First-principles data

## LiVF3 in P63/mmc
HSE06 results
remark: not the ground state
magnetic moment per atom: 0.60 μ_B/atom

## PdNi2 in Immm, -0.75% uniaxial strain along [001]
AM05 results
magnetic moment per atom: 0.58 μ_B/atom

## ZrVS4, sheet
RPBE results
magnetic moment per atom: 0.17 μ_B/atom

## NaMg14V in P-6m2
PBEsol results
magnetic moment per atom: 0.20 μ_B/atom

## manganese sulfide in R-3m, -2.4% equibiaxial strain in (0001)
LDA results
magnetic moment per atom: 0.00 μ_B/atom

## SbFeO3 in R3c
WC results
remark: not the ground state
magnetic moment per atom: 0.97 μ_B/atom

## FePt2Co in P4/mmm
LDA results
magnetic moment per atom: 1.37 μ_B/atom

## pyrophanite (MnTiO3) in R-3, -4.5% biaxial strain in the (0001) plane, other dimensions held
r²SCAN results
magnetic moment per atom: 0.00 μ_B/atom

## FeAu7 in Im-3m
PBE results
magnetic moment per atom: 0.41 μ_B/atom

## tetrataenite (NiFe), ε_[001] = +1.5%, uniaxial
LDA results
magnetic moment per atom: 1.61 μ_B/atom
measured: unstrained Fe0.5Ni0.5 (alloy, Fm-3m): saturation moment per atom = 1.69 μB (experimental value quoted from Swartzendruber et al.)

## LiNbO3-type nickel titanate, -1% equibiaxial strain in (0001)
PBE results
magnetic moment per atom: 0.00 μ_B/atom
measured: unstrained NiTiO3 (R-3): saturation moment per atom = 0.446 μB (in a saturating field, 1.5 K, pulsed-field magnetisation)

## L10 FePd in P4/mmm
PBE results
magnetic moment per atom: 1.61 μ_B/atom
measured: Fe0.5Pd0.5 (alloy, Fm-3m): saturation moment per atom = 1.586 μB

## AgRu3Si2 in P6/mmm
SCAN results
magnetic moment per atom: 0.48 μ_B/atom

## chromium antimonide in Cmcm
LDA results
magnetic moment per atom: 1.30 μ_B/atom

## MnFe in Pm-3m, ε_[111] = +1.5%, uniaxial
PBEsol results
magnetic moment per atom: 1.53 μ_B/atom

## K2Ni2Ge2O7 in P-31m
PBE+U results
magnetic moment per atom: 0.00 μ_B/atom